DFT results

compound	space group	theory	volume per atom [Å^3/atom]	lab value
orthorhombic yttrium(III) fluoride	Pnma	r²SCAN+D3	11.9	volume 11.96 Å³/atom (diffraction)
cubic aluminum monophosphide	-	PET-OMat (a learned potential that was trained on PBE), at its own relaxed structure and not DFT's	20.9	-
LiYbW2O8	P2/c	PBE+D3	12.1	volume 11.82 Å³/atom (diffraction)
wolframite-type ferrous tungstate	-	rVV10	11.3	volume 11.13 Å³/atom (diffraction)